Compound & Space group & Case & Theory & Remark & Result & experiment \\
\hline
rhombohedral Ti3Mo2Si2C7 & R3m, No. 160 & (0001) in-plane biaxial strain of -1.5% & DFT-PBEsol & - & computed electronic band gap 0.00 eV & - \\
tetragonal Zr2Ta2AgAu & P4mm, No. 99 & - & DFT (r2SCAN) & - & average volume per atom 19.2 Å³ per atom & - \\
monoclinic K2ThCu2S4 & C2/m, No. 12 & +1.5% biaxial strain in (100), no Poisson relaxation & DFT (r2SCAN) & - & strain-induced change in total energy 3.040 meV/atom; average in-plane normal stress (+ tensile, − compressive) 1.341 GPa & - \\
orthorhombic Ba2MgAu & Amm2, No. 38 & - & DFT-PBEsol & - & min. optical phonon freq. at Γ (imag. as negative) 43.37 cm^-1; λ_e-ph 0.346; electronic MFP λ_e (T = 300 K) 5.104 nm & - \\
Ba2Y2LiAg3 & I4mm & -1% uniaxial strain along [001] & SOGGA11 & - & DOS near E_F (about ±0.2 eV) 0.989 states/eV per atom; strain-induced change in total energy 0.597 meV/atom; uniaxial stress (tension positive) -0.426 GPa & - \\
orthorhombic cadmium orthostannate & - & - & r²SCAN+SOC & - & average volume per atom 12.7 Å³ per atom & volume = 12.51 Å³/atom (diffraction) \\
tetragonal TiLi & P4/nmm, No. 129 & - & DFT (r2SCAN) & without LO-TO splitting & highest-frequency Γ mode without LO–TO splitting 335 cm^-1 & - \\
IrAs2 & P21/c & on the lattice of CoAs2 & GW (G0W0 from HSE06) & - & computed electronic band gap 1.61 eV & unstrained IrAs2 (P21/c): optical gap = 1.0 eV (298 K, approximate) \\